Simulation summary

In$_2$Al$_3$PAs$_4$ [Imm2, no. 44], under biaxial strain of +2% in the (001) plane by GGA-PBEsol → unit cell dimension a 4.177 Å, b 4.188 Å, c-axis lattice parameter 28.30 Å, ρ 4.301 g/cm³, average nearest-neighbor distance ⟨d$_{NN}$⟩ 2.492 Å, min. Al–1NN distance 2.423 Å
K2UO4 [I4/mmm] by r²SCAN → unit cell dimension a 4.340 Å, c-axis lattice parameter 13.20 Å, ρ 5.078 g/cm³, average nearest-neighbor distance ⟨d$_{NN}$⟩ 2.212 Å, min. O–1NN distance 1.927 Å, maximum first-shell bond length around oxygen 2.170 Å; vs lab value: a = 4.335, c = 13.1 Å (K2MgF4 type)
intermetallic Fe$_3$Ni [P2/m, no. 10], -1% [100] uniaxial strain by GGA-PBEsol → unit cell dimension a 2.399 Å, b 3.980 Å, c-axis lattice parameter 4.649 Å, ρ 8.588 g/cm³, average nearest-neighbor distance ⟨d$_{NN}$⟩ 2.399 Å, min. Ni–1NN distance 2.399 Å
cobalt nickel oxide CoNiO$_3$ [R$\bar{3}$, no. 148] by r²SCAN → unit cell dimension a 4.807 Å, c-axis lattice parameter 13.11 Å, ρ 6.289 g/cm³, average nearest-neighbor distance ⟨d$_{NN}$⟩ 1.882 Å
intermetallic Nb$_4$MnRu [Pmmn, no. 59] by r²SCAN → unit cell dimension a 3.153 Å, b 4.503 Å, c-axis lattice parameter 13.53 Å, ρ 9.122 g/cm³, average nearest-neighbor distance ⟨d$_{NN}$⟩ 2.684 Å
BaSbAs$_2$ [C2/m, no. 12], external pressure of 1 GPa by r²SCAN → unit cell dimension a 10.30 Å, b 7.978 Å, c-axis lattice parameter 6.232 Å, ρ 5.748 g/cm³, average nearest-neighbor distance ⟨d$_{NN}$⟩ 2.715 Å, min. As–1NN distance 2.461 Å
Cs3RbK2Bi2 [P3m1] by r²SCAN → unit cell dimension a 6.347 Å, c-axis lattice parameter 12.07 Å, ρ 3.865 g/cm³, average nearest-neighbor distance ⟨d$_{NN}$⟩ 3.825 Å
In4Al3NAs6 [R3m] by r²SCAN → unit cell dimension a 4.076 Å, c-axis lattice parameter 70.22 Å, ρ 4.948 g/cm³, average nearest-neighbor distance ⟨d$_{NN}$⟩ 2.436 Å
C$_{26}$H$_{10}$N$_4$ [P$\bar{1}$, no. 2], external pressure of 6 GPa by r2SCAN+D3(BJ) → unit cell dimension a 3.434 Å, b 8.753 Å, c-axis lattice parameter 11.39 Å, ρ 1.839 g/cm³, average nearest-neighbor distance ⟨d$_{NN}$⟩ 1.187 Å, min. C–1NN distance 1.076 Å
layered perovskite Sr$_2$VO$_4$ by r²SCAN → unit cell dimension a 3.799 Å, c-axis lattice parameter 12.73 Å, ρ 5.243 g/cm³, average nearest-neighbor distance ⟨d$_{NN}$⟩ 2.100 Å; vs lab value: a = 3.837, c = 12.576 Å (K2NiF4 type, powder, X-ray and neutron diffraction)
tetramanganese nitride [Pm$\bar{3}$m, no. 221] by GGA-PBEsol (remark: doubtful) → unit cell dimension a 3.689 Å, ρ 7.731 g/cm³, average nearest-neighbor distance ⟨d$_{NN}$⟩ 1.997 Å, min. Mn–1NN distance 1.845 Å, maximum first-shell bond length around manganese 2.609 Å; vs lab value: a = 3.85 Å (L'1), density = 6.76 g/cm³ (X-ray)
uranium cadmium oxide UCdO$_4$ [R$\bar{3}$m, no. 166], under biaxial strain of +3% in the (0001) plane by r²SCAN → unit cell dimension a 3.967 Å, c-axis lattice parameter 16.97 Å, ρ 8.928 g/cm³, average nearest-neighbor distance ⟨d$_{NN}$⟩ 2.142 Å, min. U–1NN distance 1.947 Å, maximum first-shell bond length around uranium 2.342 Å; vs lab value: unstrained UCdO4 (α, R-3m): a = 3.864, c = 17.46 Å (powder diffraction)
monoclinic Ga₄In₄SeSTe₆ [Pm] by GGA-PBEsol → unit cell dimension a 7.183 Å, b 4.168 Å, c-axis lattice parameter 13.71 Å, ρ 6.642 g/cm³, average nearest-neighbor distance ⟨d$_{NN}$⟩ 2.872 Å, β (conventional cell) 100.3 °
Bi2Te3-type indium sesquitelluride, external pressure of 1 GPa by r2SCAN+D3(BJ) → unit cell dimension a 4.246 Å, c-axis lattice parameter 28.81 Å, ρ 6.781 g/cm³, average nearest-neighbor distance ⟨d$_{NN}$⟩ 2.920 Å, min. In–1NN distance 2.870 Å, maximum first-shell bond length around indium 3.121 Å; vs lab value: In2Te3 (tetradymite type, R-3m): a = 4.27, c = 29.65 Å (high-pressure phase); In2Te3 (α, ordered-vacancy zincblende type, F-43m) at ambient pressure: density = 5.79 g/cm³ (probably mixture of two ordered phases)
NaCdI3 [R-3], +2% biaxial strain in the (0001) plane by HSE06 → unit cell dimension a 7.868 Å, c-axis lattice parameter 21.24 Å, ρ 4.516 g/cm³, average nearest-neighbor distance ⟨d$_{NN}$⟩ 3.043 Å, min. Cd–1NN distance 3.006 Å, maximum first-shell bond length around cadmium 3.058 Å
strontium lanthanum zinc silicide SrLaZn$_2$Si$_2$ [P$\bar{3}$m1, no. 164], under biaxial strain of +1.5% in the (0001) plane by r²SCAN → unit cell dimension a 4.298 Å, c-axis lattice parameter 8.869 Å, ρ 4.838 g/cm³, average nearest-neighbor distance ⟨d$_{NN}$⟩ 2.759 Å, min. Zn–1NN distance 2.482 Å, maximum first-shell bond length around zinc 2.482 Å
MgCu$_2$SiS$_2$TeSe [Cm, no. 8], Cm ordering, 67% unlike pairs by r²SCAN → unit cell dimension a 8.006 Å, b 7.960 Å, c-axis lattice parameter 6.636 Å, ρ 4.367 g/cm³, average nearest-neighbor distance ⟨d$_{NN}$⟩ 2.299 Å
intermetallic Mn$_2$PtPdNi$_2$ [P4/mmm, no. 123], external pressure of 4 GPa by GGA-PBEsol → unit cell dimension a 2.752 Å, c-axis lattice parameter 10.03 Å, ρ 11.56 g/cm³, average nearest-neighbor distance ⟨d$_{NN}$⟩ 2.508 Å, min. Pd–1NN distance 2.652 Å, maximum first-shell bond length around palladium 2.752 Å
intermetallic PdCu$_3$Au [Cm, no. 8], external pressure of 4 GPa by r²SCAN → unit cell dimension a 8.196 Å, b 3.797 Å, c-axis lattice parameter 5.794 Å, ρ 12.44 g/cm³, average nearest-neighbor distance ⟨d$_{NN}$⟩ 2.576 Å, min. Au–1NN distance 2.588 Å
Ca$_4$Sb$_2$S [I$\bar{4}$2d, no. 122], under biaxial strain of -0.5% in the (001) plane by HSE06 → unit cell dimension a 9.109 Å, c-axis lattice parameter 9.551 Å, ρ 3.654 g/cm³, average nearest-neighbor distance ⟨d$_{NN}$⟩ 2.963 Å, min. S–1NN distance 2.926 Å, maximum first-shell bond length around sulfur 2.926 Å
AlB7P6As2 [P3m1] by r²SCAN → unit cell dimension a 3.269 Å, c-axis lattice parameter 22.42 Å, ρ 3.507 g/cm³, average nearest-neighbor distance ⟨d$_{NN}$⟩ 2.013 Å
LiCo2SbSe4 [I-42m] by r²SCAN → unit cell dimension a 5.462 Å, c-axis lattice parameter 11.92 Å, ρ 5.253 g/cm³, average nearest-neighbor distance ⟨d$_{NN}$⟩ 2.363 Å, min. Sb–1NN distance 2.711 Å, maximum first-shell bond length around antimony 2.711 Å
lanthanum cobalt bismuth antimonide La$_4$CoBiSb [Amm2, no. 38], +3% [100] uniaxial strain by r²SCAN → unit cell dimension a 4.982 Å, b 5.139 Å, c-axis lattice parameter 16.91 Å, ρ 7.252 g/cm³, average nearest-neighbor distance ⟨d$_{NN}$⟩ 2.926 Å, min. La–1NN distance 2.491 Å
scheelite-type barium tungsten oxide by HSE06 → unit cell dimension a 5.659 Å, c-axis lattice parameter 12.72 Å, ρ 6.281 g/cm³, average nearest-neighbor distance ⟨d$_{NN}$⟩ 1.945 Å, min. O–1NN distance 1.783 Å, maximum first-shell bond length around oxygen 1.783 Å; vs lab value: a = 5.64, c = 12.689 Å (tetragonal), density = 6.35 g/cm³ (tetragonal)
intermetallic BaAg$_2$Pd [Cmcm, no. 63], under biaxial strain of +1.6% in the (100) plane by r²SCAN → unit cell dimension a 4.472 Å, b 11.22 Å, c-axis lattice parameter 8.112 Å, ρ 7.499 g/cm³, average nearest-neighbor distance ⟨d$_{NN}$⟩ 2.853 Å, min. Pd–1NN distance 2.759 Å
intermetallic Ti$_5$Co$_6$Cu [Immm, no. 71], -3% [001] uniaxial strain by r²SCAN → unit cell dimension a 4.061 Å, b 6.236 Å, c-axis lattice parameter 11.68 Å, ρ 7.370 g/cm³, average nearest-neighbor distance ⟨d$_{NN}$⟩ 2.454 Å, min. Ti–1NN distance 2.433 Å
intermetallic NiPtAl$_2$ [P4/mmm, no. 123] by r²SCAN → unit cell dimension a 4.057 Å, c-axis lattice parameter 3.203 Å, ρ 9.692 g/cm³, average nearest-neighbor distance ⟨d$_{NN}$⟩ 2.585 Å, min. Ni–1NN distance 2.585 Å, maximum first-shell bond length around nickel 3.203 Å
AuSnSb [F-43m] by r²SCAN → unit cell dimension a 6.789 Å, ρ 9.284 g/cm³, average nearest-neighbor distance ⟨d$_{NN}$⟩ 2.940 Å
intermetallic Fe$_6$Cu$_3$PdNi$_2$ [P4/mmm, no. 123] by GGA-PBEsol → unit cell dimension a 2.528 Å, c-axis lattice parameter 21.58 Å, ρ 9.026 g/cm³, average nearest-neighbor distance ⟨d$_{NN}$⟩ 2.503 Å
D019 V3Sn [P63/mmc], -1.5% biaxial strain in the (0001) plane by r²SCAN → unit cell dimension a 5.535 Å, c-axis lattice parameter 4.555 Å, ρ 7.462 g/cm³, average nearest-neighbor distance ⟨d$_{NN}$⟩ 2.575 Å, min. Sn–1NN distance 2.771 Å, maximum first-shell bond length around tin 2.870 Å; vs lab value: unstrained V3Sn (P63/mmc): a = 5.694, c = 4.555 Å (diffraction)
chalcopyrite copper aluminum selenide by HSE06 → unit cell dimension a 5.630 Å, c-axis lattice parameter 11.03 Å, ρ 4.718 g/cm³, average nearest-neighbor distance ⟨d$_{NN}$⟩ 2.410 Å, min. Al–1NN distance 2.399 Å, maximum first-shell bond length around aluminum 2.399 Å; vs lab value: a = 5.617, c = 10.92 Å (chalcopyrite, 298 K), density = 4.69 g/cm³ (chalcopyrite, 298 K)
scandium silver chromium oxide ScAgCr$_2$O$_8$ [I$\bar{4}$m2, no. 119], external pressure of 12 GPa by HSE06 → unit cell dimension a 6.784 Å, c-axis lattice parameter 5.955 Å, ρ 4.662 g/cm³, average nearest-neighbor distance ⟨d$_{NN}$⟩ 1.713 Å, min. Cr–1NN distance 1.622 Å, maximum first-shell bond length around chromium 1.624 Å